DFT results

chalcopyrite silver aluminum telluride by MACE-MPA-0 (machine-learned potential) → cell volume per atom 31.7 A^3/atom; vs measured: volume 29.31 Å³/atom (diffraction)
P-gold(I) bromide, platinum replacing gold, 1-in-16 replacement by DFT (LDA) → calculated largest gap near EF 0.969 eV, calculated occupied-unoccupied gap 0.000 eV
trigonal ordered TiS1.5Te0.5 (P3m1) by PBE+D3(BJ) → calculated energy gap 0.00 eV
3R-gallium selenide, two-dimensional crystal, 3 ML by LDA+SOC → E_vac − E_VBM 5.47 eV; vs measured: GaSe (phase not stated): ionisation energy 5.4 eV
monoclinic Mo4Nb3(0 0 1) slab (C2/m), d_slab = 14.2 Å by r2SCAN+rVV10 → vacuum work function 3.70 eV
NbW2S3Se3, sheet by DFT-PBEsol → lattice parameter a 3.274 Å, unit-cell parameter b 16.97 Å, z_max − z_min of the atomic positions 3.465 Å
germanium, substitutional phosphorus atom, 1-in-32 replacement by revPBE (remark: doubtful: it includes the strain energy of another functional's geometry) → substitutional energy 0.57 eV
tetragonal BeO2Zn(1 1 0) slab (I-42d), d_slab = 9.0 Å by DFT (LDA) → E_vac − E_VBM 6.73 eV
tetragonal ordered Cs0.5Rb0.5Cl (P4/mmm) by DFT-PBEsol → cell volume per atom 38.1 A^3/atom
trigonal CN2Zr3 (P-3m1), tantalum replacing zirconium (next to 6 N), 1-in-12 replacement by DFT-r2SCAN → DOS within ~0.4 eV of EF 0.283 states/eV per atom
trigonal CNbTa(11-20) slab (P3m1), d_slab = 6.3 Å by DFT-PBE → mean nearest-neighbour distance 2.115 Å, vertical distance between the film's topmost and bottommost nuclei 4.576 Å, closest atom–atom distance 2.078 Å
tetragonal yttrium dicarbide, calcium replacing yttrium, 1-in-8 replacement by DFT-r2SCAN → substitutional energy 0.75 eV
HAl5O8 (P63mc), neutral O vacancy (site 4 of 4), 28-atom cell, from the pure elements by DFT-PBEsol (remark: doubtful: it includes the strain energy of another functional's geometry) → defect formation energy 6.69 eV
zinc-blende gallium nitride(1 1 0) slab, d_slab = 8.0 Å by vdW-DF-cx (remark: doubtful: it includes the strain energy of another functional's geometry) → surface energy per unit area 2.06 J/m^2
rhombohedral BaBi4Hf2Pt4Sr (R3m) by DFT-PBEsol → heat of formation -0.72 eV per atom
L12 AuCu3 (Pm-3m), (111) surface, 6.5 Å film by DFT-PBEsol (remark: doubtful: the k-mesh, or the interpolation on it, may be too coarse) → DOS within ~0.2 eV of EF 0.506 states/eV per atom
rhombohedral ordered Cs0.5Na0.5F(11-20) slab (R-3m), d_slab = 5.7 Å by HSEsol → calculated energy gap 5.60 eV
cubic SrF2 (Fm-3m), (311) surface, 13.9 Å film by LAK (remark: doubtful: it includes the strain energy of another functional's geometry) → surface energy per unit area 1.16 J/m^2; vs measured: SrF2 (fluorite, Fm-3m): surface energy 0.42 J/m² (controlled cleavage)
tetragonal AuPt(1 1 0) slab (P4/mmm), d_slab = 10.1 Å by DFT-PBE → mean nearest-neighbour distance 2.822 Å, vertical distance between the film's topmost and bottommost nuclei 8.218 Å, closest atom–atom distance 2.781 Å
monoclinic SSb4Se3Te2 (Pm) by PBE+D3(BJ) → cell volume per atom 27.6 A^3/atom
CoCO3 (R-3c) by DFT-r2SCAN (remark: not the ground state) → cell volume per atom 9.2 A^3/atom; vs measured: volume 9.37 Å³/atom (diffraction)
HfCoNiSi2 (I-4m2), neutral Ni-on-Si antisite, 25-atom cell by DFT-PBEsol → DOS within ~0.4 eV of EF 0.679 states/eV per atom
tetragonal ordered In0.25Ga0.75Te (I-42m) by DFT (LDA) (remark: doubtful: the cell and its end members may not have kept one structure) → mixing energy relative to InTe and GaTe in the I4/mcm structure 26.30 meV atom⁻¹
WZ indium phosphide by DFT-r2SCAN → cell volume per atom 25.7 A^3/atom; vs measured: InP (F-43m): volume 25.41 Å³/atom (diffraction)